Computed values

With DFT-PBEsol, we obtain for Hf2TiN3 (space group #164) a unit-cell parameter a of 3.134 Å, a c-axis length of 7.606 Å, a crystallographic density D_x of 11.47 g/cm³, an average nearest-neighbor distance of 2.196 Å and a closest atom–atom distance of 2.166 Å.
With PBE+D3(BJ), we obtain for Bi incorporated on the Sn sublattice in stannous oxide (SnO) (space group #31) (6.25% Bi doping) a unit-cell parameter a of 3.357 Å, a b lattice parameter of 5.698 Å, a c-axis length of 3.789 Å, an average bond length at the dopant site (3 nearest neighbors) of 2.197 Å and a volumetric strain based on volume per atom of -2.413 %.
With DFT-r2SCAN, we obtain for Li incorporated on the Zn sublattice in Mg3Zn2CdO6 (space group #157) (1/6 substitution) a unit-cell parameter a of 5.722 Å, a c-axis length of 5.231 Å, an average bond length at the dopant site (4 nearest neighbors) of 1.963 Å and a volumetric strain based on volume per atom of -0.938 %.
In the lab, CsNa2BO3 (Pmmn) shows a = 5.797 Å (single crystal, four-circle single-crystal diffraction, on the paper's own axes). Calculations on CsNa2BO3 (space group #59) with DFT-PBE yield a unit-cell parameter a of 5.856 Å, a b lattice parameter of 6.322 Å, a c-axis length of 5.674 Å, a crystallographic density D_x of 3.757 g/cm³, an average nearest-neighbor distance of 1.911 Å and a closest atom–atom distance of 1.392 Å.
With DFT-PBEsol, we obtain for B incorporated on the Si sublattice in beta-silicon nitride (1/12 substitution) a unit-cell parameter a of 7.568 Å, a c-axis length of 2.884 Å, an average bond length at the dopant site (4 nearest neighbors) of 1.606 Å and a volumetric strain based on volume per atom of -2.508 %.
With DFT-PBEsol, we obtain for HfTa3O8 (space group Pmmm) a unit-cell parameter a of 2.973 Å, a b lattice parameter of 6.895 Å, a c-axis length of 6.962 Å, a crystallographic density D_x of 9.881 g/cm³, an average nearest-neighbor distance of 2.021 Å and an average distance from O to its 3 nearest neighbors of 2.054 Å.
Calculations on TaNbC (space group P3m1) with DFT-PBEsol yield a unit-cell parameter a of 3.102 Å, a c-axis length of 4.934 Å, a crystallographic density D_x of 11.55 g/cm³, an average nearest-neighbor distance of 2.179 Å and a closest atom–atom distance of 2.177 Å.
With rev-vdW-DF2, we obtain for PbBrI (space group #156) a unit-cell parameter a of 4.495 Å, a c-axis length of 6.639 Å, a crystallographic density D_x of 5.919 g/cm³, an average nearest-neighbor distance of 3.127 Å and an average interlayer spacing of 6.639 Å.
Calculations on PdNi3Si4 (space group P21/m) with DFT-PBE yield a unit-cell parameter a of 7.805 Å, a b lattice parameter of 3.400 Å, a c-axis length of 7.846 Å, a crystallographic density D_x of 6.322 g/cm³, an average nearest-neighbor distance of 2.314 Å and a ∠(a, c) of the conventional cell of 95.09 degrees.
Calculations on Ti substituting for Nb (site 4 of 4) in Nb6AsP5 (space group C2) (16.7% Ti) with DFT-PBE yield a unit-cell parameter a of 4.750 Å, a b lattice parameter of 11.50 Å, a c-axis length of 7.491 Å, an average bond length at the dopant site (6 nearest neighbors) of 2.544 Å and a volumetric strain based on volume per atom of -0.363 %.
With DFT-PBEsol, we obtain for ScGaAl2N4 (space group #111) a unit-cell parameter a of 4.511 Å and a c-axis length of 4.563 Å.
With DFT-PBE, we obtain for Sb substituting for Sn (site 2 of 2) in Sn2GeSiO8 (space group Cmm2) (1 in 4) a unit-cell parameter a of 6.517 Å, a b lattice parameter of 6.531 Å, a c-axis length of 6.112 Å, an average bond length at the dopant site (6 nearest neighbors) of 2.093 Å and a volumetric strain based on volume per atom of 1.652 %.
With DFT-PBE, we obtain for ordered InP0.5Sb0.5 (space group #160) a unit-cell parameter a of 4.449 Å, a c-axis length of 21.91 Å, a crystallographic density D_x of 5.070 g/cm³, an average nearest-neighbor distance of 2.659 Å and a closest atom–atom distance of 2.581 Å.
With DFT-PBE, we obtain for Se substituting for S (site 2 of 6) in HgZnS2 (space group P3m1) (1 in 18) a unit-cell parameter a of 4.036 Å, a c-axis length of 20.08 Å, an average bond length at the dopant site (4 nearest neighbors) of 2.597 Å and a volumetric strain based on volume per atom of 0.799 %.
Calculations on Ga substituting for Cd in H2CdO2 (space group P-3m1) (1 in 9) with PBE+D3(BJ) yield a unit-cell parameter a of 3.528 Å, a c-axis length of 4.633 Å, an average bond length at the dopant site (6 nearest neighbors) of 2.036 Å and a volumetric strain based on volume per atom of -0.305 %.
With DFT-PBE, we obtain for Ge incorporated on the Si sublattice in FeSi-type ruthenium monosilicide (1/16 substitution) a unit-cell parameter a of 4.744 Å, an average bond length at the dopant site (13 nearest neighbors) of 2.756 Å and a volumetric strain based on volume per atom of 0.628 %.
With DFT-PBE, we obtain for Al incorporated on the Ge sublattice in GeSi2O6 (space group #5) (1/4 substitution) a unit-cell parameter a of 8.900 Å, a b lattice parameter of 5.020 Å, a c-axis length of 5.589 Å, an average bond length at the dopant site (4 nearest neighbors) of 1.752 Å and a volumetric strain based on volume per atom of 1.634 %.
Calculations on In incorporated on the Zr sublattice in HfZrSnSe6 (space group #156) (1/4 substitution) with PBE+D3(BJ) yield a unit-cell parameter a of 3.780 Å, a c-axis length of 18.02 Å, an average bond length at the dopant site (6 nearest neighbors) of 2.755 Å and a volumetric strain based on volume per atom of -0.243 %.
Experimentally, AgO4I (I41/a) has a = 5.37, c = 12.01 Å (scheelite type) and a density of 5.57 g/cm³. Calculations on AgO4I (space group I41/a) with DFT-PBEsol yield a unit-cell parameter a of 5.295 Å, a c-axis length of 11.70 Å, a crystallographic density D_x of 6.051 g/cm³, an average nearest-neighbor distance of 1.924 Å and a closest atom–atom distance of 1.817 Å.
When Mg2SnO4 (spinel, Fd-3m) is measured, the density is 4.864 g/cm³ (X-ray density). With DFT-PBEsol, we obtain for magnesium orthostannate (Mg2SnO4) (space group #55) a unit-cell parameter a of 5.168 Å, a b lattice parameter of 9.826 Å, a c-axis length of 3.076 Å, a crystallographic density D_x of 4.919 g/cm³, an average nearest-neighbor distance of 2.035 Å and a closest atom–atom distance of 2.007 Å.
With DFT-r2SCAN, we obtain for P substituting for N (site 2 of 4) in Ga5AlN6 (space group R3) (1 in 24) a unit-cell parameter a of 5.543 Å, a c-axis length of 15.63 Å, an average bond length at the dopant site (4 nearest neighbors) of 2.207 Å and a volumetric strain based on volume per atom of 2.625 %.
Calculations on InGa2AlO6 (space group #1) with DFT-PBE yield a unit-cell parameter a of 3.114 Å, a b lattice parameter of 6.033 Å, a c-axis length of 6.469 Å, a crystallographic density D_x of 5.483 g/cm³, an average nearest-neighbor distance of 1.908 Å and an average distance from Al to its 6 nearest neighbors of 1.980 Å.
Calculations on B incorporated on the C sublattice (site 1 of 3) in SnSi4C3Ge2 (space group #8) (16.7% B doping) with DFT-PBE yield a unit-cell parameter a of 12.95 Å, a b lattice parameter of 3.206 Å, a c-axis length of 9.412 Å, an average bond length at the dopant site (3 nearest neighbors) of 1.964 Å and a volumetric strain based on volume per atom of 2.100 %.
With PBE+D3(BJ), we obtain for Ga incorporated on the W sublattice in tungsten disulphide (WS2) (space group #194) (12.5% Ga doping) a unit-cell parameter a of 3.199 Å, a c-axis length of 11.99 Å, an average bond length at the dopant site (6 nearest neighbors) of 2.438 Å and a volumetric strain based on volume per atom of 1.695 %.
With DFT-PBEsol, we obtain for Mg2CdZn3Te6 (space group #156) a unit-cell parameter a of 4.417 Å and a c-axis length of 21.82 Å.
Calculations on Pb incorporated on the Bi sublattice (next to 6 Se) in Bi2Sb2Se3Te3 (space group #8) (1/6 substitution) with PBE+D3(BJ) yield a unit-cell parameter a of 7.245 Å, a b lattice parameter of 4.212 Å, a c-axis length of 19.58 Å, an average bond length at the dopant site (6 nearest neighbors) of 3.037 Å and a volumetric strain based on volume per atom of -0.504 %.
With DFT-PBE, we obtain for GeC7 (space group #38) a unit-cell parameter a of 2.704 Å, a b lattice parameter of 5.508 Å, a c-axis length of 7.832 Å, a crystallographic density D_x of 4.462 g/cm³, an average nearest-neighbor distance of 1.604 Å and an average distance from Ge to its 4 nearest neighbors of 1.828 Å.
Experiment gives Sr3Ge2As4 (P21/c) a = 7.625, b = 18.514, c = 7.47 Å (diffraction structure determination, on the paper's own axes). Calculations on Sr3Ge2As4 (space group P21/c) with DFT-PBEsol yield a unit-cell parameter a of 7.596 Å, a b lattice parameter of 18.43 Å, a c-axis length of 7.447 Å and a ∠(a, c) of the conventional cell of 111.7 degrees.
As measured, CsCl (Pm-3m) has a = 4.11 Å (CsCl type, form stable below 445 C) and a density of 3.988 g/cm³ (CsCl type). Calculations on alpha-cesium chloride (space group #221) with DFT-PBEsol yield a unit-cell parameter a of 4.063 Å, a crystallographic density D_x of 4.169 g/cm³, an average nearest-neighbor distance of 3.518 Å and a closest atom–atom distance of 3.518 Å.
Calculations on CuPt-ordered InP0.5As0.5 (space group #160) with DFT-PBEsol yield a unit-cell parameter a of 4.228 Å and a c-axis length of 20.73 Å.
With DFT-PBE, we obtain for Fe2Ni2AuCu (space group #6) a unit-cell parameter a of 4.467 Å, a b lattice parameter of 2.659 Å and a c-axis length of 6.427 Å.
With DFT-r2SCAN, we obtain for Sn incorporated on the Ga sublattice in β-HGaO2 (1/8 substitution) a unit-cell parameter a of 3.028 Å, a b lattice parameter of 4.409 Å, a c-axis length of 4.997 Å, an average bond length at the dopant site (6 nearest neighbors) of 2.166 Å and a volumetric strain based on volume per atom of 5.639 %.